Ta5Mn4Rh (P4/mmm) | r2SCAN | Hill-averaged shear modulus GH: 93.48 GPa | E_Hill: 249.6 GPa | C11: 409.0 GPa | C12: 133.2 GPa | C13: 209.9 GPa | C33: 345.2 GPa
MgAl2SnO6 (R3) | rigid-ion Morse (force field) (remark: without LO-TO splitting) | ω_max(Γ): 833 cm^-1
KLaSn2O6 (P4/mmm), -2.4% uniaxial strain along [100] | HSE06@PBE | computed Eg (direct): 3.907 eV
AlTlCu2Se4 (I-42m) | N12 | computed bandgap energy: 0.00 eV
AlGa2N2P (Imm2) | PBEsol | vt (polycrystal): 4.158 km/s | Debye temperature (elastic): 575.5 K
La2SiO5 (C2/c), (001) biaxial strain, ε = -3% | r2SCAN+SOC (remark: doubtful) | mh* (harmonic average over directions): 2.917 m_e
3R-MoSe2 (R3m), -1% [0001] uniaxial strain | GFN1-xTB (tight binding) (remark: doubtful: it relaxed to a cell whose proportions differ from the given one's by over 8%) | mh* (harmonic average over directions): 1.115 m_e | elastic strain energy: 0.411 meV per atom | uniaxial stress (tension positive): -0.689 GPa; vs observed: MoSe2 (phase not stated): hole mass 0.75 m_e (monolayer, spin-resolved, heavier of two spin-split valence bands)
Sc2Ba2O5 (P4/mmm), at p = 6 GPa | HSE06 (remark: doubtful: two programs disagree under PBEsol) | computed Eg (direct): 3.043 eV
Zn4S2SeTe (Pm), (001) biaxial strain, ε = -2.4% | PBEsol | atomic volume: 21.5 Å3/atom
Sn7Ir3 (Im-3m) | PBEsol | E_f: -0.32 eV atom⁻¹
CoIr5Ta2 (Amm2) | HSE06 | computed bandgap energy: 0.00 eV
RuRbO3 (R-3m) | SevenNet-l3i5 (machine-learned potential) | compression modulus: 54 GPa
H4NiNBr3 (P63) | r2SCAN | E_f: -0.68 eV atom⁻¹
C4O2Se4 (P21/c), +0.75% biaxial strain in the (010) plane | EV93 | CBM effective mass: 2.06 m_e
Ni3IrZr2Si4 (P-4m2) | SG4 | atomic volume: 13.8 Å3/atom
SnGe2SSe2 (Imm2) | PBEsol | atomic volume: 22.5 Å3/atom
Ir3CoGe2 (P-6m2), at p = 4 GPa | v2-sregTM | computed bandgap energy: 0.00 eV
C4H10N2O4 (P2_12_12_1) | HSE06+D3 | atomic volume: 7.8 Å3/atom; vs observed: volume 8.11 Å³/atom (diffraction)
IrMnSrAs2 (F222) | r2SCAN | atomic volume: 20.3 Å3/atom
ordered Hf1.5Ti0.5Pt3 (Amm2), (001) biaxial strain, ε = -1% | r2SCAN | computed bandgap energy: 0.00 eV
Au5Cr (C2/m), +1% [001] uniaxial strain | BEEF-vdW | magnetic moment: 0.00 μB/atom
Co6MoTi (Fm-3m) | vdW-DF2 | E_f: -0.17 eV atom⁻¹
Cu5PO4Te (P4/nmm) | HSE06 | atomic volume: 13.6 Å3/atom
SnTeS4 (P-1), +1% biaxial (100) strain at constant perpendicular cell length | revM11 | computed Eg (direct): 6.168 eV